First-principles data

## orthorhombic LaNi2Al5 (space group Immm, #71), Zn_{Ni} center, 1-in-8 replacement
vdW-DF3-opt2 results
density of states within about 0.4 eV of the Fermi level: 0.342 states/eV per atom

## tetragonal Y2PdGa7 (space group P-4m2, #115)
HSEsol results
density of states within about 0.4 eV of the Fermi level: 0.249 states/eV per atom

## tetragonal Mg3Zr4 (space group I4/mmm, #139)
PET-MAD-S 1.6 (machine-learned potential) results
remark: without LO-TO splitting
highest zone-center phonon frequency: 235 cm⁻¹

## Pd3Bi (space group Pmma)
DFT-r2SCAN results
lattice constant a: 9.477 Å
lattice constant b: 5.800 Å
lattice constant c: 5.028 Å
experiment: a = 9.393, b = 5.752, c = 4.954 Å (cell quoted from ICSD entry 58839, on the paper's own axes)

## tetragonal Co2AlGe (space group P4/mmm, #123)
DFT-r2SCAN results
lattice constant a: 3.818 Å
lattice constant c: 3.136 Å

## rhombohedral ordered In0.5Al0.5Sb (space group R3m, #160), (11-20) surface plane, t_film = 11.2 Å
PBEsol+D3 results
theoretical band gap: 0.6 eV

## orthorhombic Pb4Sn4Se2TeS5 (space group Immm, #71)
DFT-PBEsol results
formation energy: -0.5 eV per atom

## CaRu2Zn2B (space group P4/mmm), Cu substituting for Ru, 1 in 8
DFT-r2SCAN results
density of states within about 0.4 eV of the Fermi level: 0.481 states/eV per atom